Computed values

We ran PET-OMAD-S+D3(BJ) (machine-learned potential) on ordered In0.75Ga0.25Te0.5Se0.5 [#156] and found that its atomic volume is 28.9 Å³ per atom.
We ran DFT (PBE) on D022 Mn3Ga [#139] and found that its atomic volume is 12.6 Å³ per atom.
When ordered CdS0.5Se0.5 [#156] (-1.5% equibiaxial strain in (0001)) is calculated with DFT (PBEsol), the atomic volume is 25.8 Å³ per atom.
When Ta3WC4 [#15] is calculated with PET-MAD-S 1.6 (machine-learned potential), the atomic volume is 10.9 Å³ per atom.
When Ga2O3 (C2/m) is measured, the volume is 10.44 Å³/atom (273 K, diffraction). We ran r2SCAN meta-GGA on Ga2O3 [P-4m2] and found that its atomic volume is 11.2 Å³ per atom.
We ran DFT (PBE) on Ti2VTa2C5 [R-3m] (-1.5% biaxial strain in the (0001) plane) and found that its atomic volume is 10.2 Å³ per atom.
In experiments on Fe (Im-3m), the volume is 11.73 Å³/atom (diffraction). We ran EAM (force field) on epsilon-iron and found that its atomic volume is 11.7 Å³ per atom.
When HfSnSi2O8 [#65] is calculated with PET-MAD-S 1.6+D3(BJ) (machine-learned potential), the atomic volume is 9.9 Å³ per atom.